{"compound": "KInTe₂", "space_group": "I4/mcm", "method": "PBEsol", "calculated minimum direct energy gap [eV]": 1.098}
{"compound": "alpha-Si₃N₄", "system": "ε_biax = +0.5% in the (0001) plane", "method": "HSE06@PBE", "calculated minimum direct energy gap [eV]": 6.061, "expt.": "unstrained Si3N4 (P31c): optical gap 5.6 eV (powder, diffuse reflectance edge)"}
{"compound": "TaSbV2O10", "space_group": "P4", "system": "+1.6% biaxial strain in the (001) plane, other dimensions held", "method": "PBEsol", "calculated minimum direct energy gap [eV]": 2.049}
{"compound": "ordered Si₀.₅Ge₀.₅", "space_group": "P3m1", "system": "under uniaxial strain of -1.5% in the [11̄00] direction", "method": "PBEsol0", "calculated minimum direct energy gap [eV]": 1.915}
{"compound": "AlB3N4", "space_group": "Imm2", "system": "at 6 GPa", "method": "r2SCAN+D3(BJ)", "calculated minimum direct energy gap [eV]": 3.839}
{"compound": "β-MgCl₂", "space_group": "P3̄m1", "system": "ε_biax = +0.5% in the (0001) plane", "method": "LDA", "calculated minimum direct energy gap [eV]": 5.265, "expt.": "unstrained MgCl2 (R-3m): band gap 7.5 eV (estimated from Cl K X-ray emission and absorption spectra)"}
{"compound": "Cr2O3", "space_group": "R-3c", "system": "-3% biaxial strain in the (0001) plane", "method": "PBE", "calculated minimum direct energy gap [eV]": 1.317, "expt.": "Cr2O3 (corundum, R-3c): smallest direct gap 3.2 eV (film, 300 K, UV-Vis-IR absorption)"}
{"compound": "AlNbO₄", "space_group": "P4̄m2", "method": "HSE06", "calculated minimum direct energy gap [eV]": 3.473}
{"compound": "ordered Ge₀.₅Si₂.₅N₄", "space_group": "Pm", "system": "under uniaxial strain of +3% in the [010] direction", "method": "PBE+D3", "calculated minimum direct energy gap [eV]": 3.717}
{"compound": "CsKAgScCl₆", "space_group": "F4̄3m", "method": "PBE", "calculated minimum direct energy gap [eV]": 3.270}
{"compound": "InScNAs", "space_group": "P3m1", "method": "GW (G0W0 from PBE)", "calculated minimum direct energy gap [eV]": 0.684}
{"compound": "MoO₃", "system": "two-dimensional structure, in-plane ε_xx = ε_yy = -1.2%", "method": "HSE06@PBE", "calculated minimum direct energy gap [eV]": 3.954}
{"compound": "SnGeSi₄", "space_group": "Imm2", "method": "PW91", "calculated minimum direct energy gap [eV]": 0.309}
{"compound": "Li₂PtC₂", "space_group": "P3̄m1", "system": "under uniaxial strain of +1% in the [112̄0] direction", "method": "r²SCAN", "remark": "doubtful: the gap is so narrow that the bands may be crossed or inverted", "calculated minimum direct energy gap [eV]": 0.205}
{"compound": "ordered In₀.₅Al₀.₅Sb", "space_group": "R3m", "method": "PBE", "calculated minimum direct energy gap [eV]": 0.182}
{"compound": "ordered W₀.₇₅Mo₀.₂₅S₂", "space_group": "Pmm2", "system": "ε_biax = -3.6% in the (010) plane", "method": "GW (G0W0 from PBE)", "calculated minimum direct energy gap [eV]": 1.580, "expt.": "W0.75Mo0.25S2 (alloy, P63/mmc): band gap 2.27 eV (1 layer, 300 K, scanning tunnelling spectroscopy)"}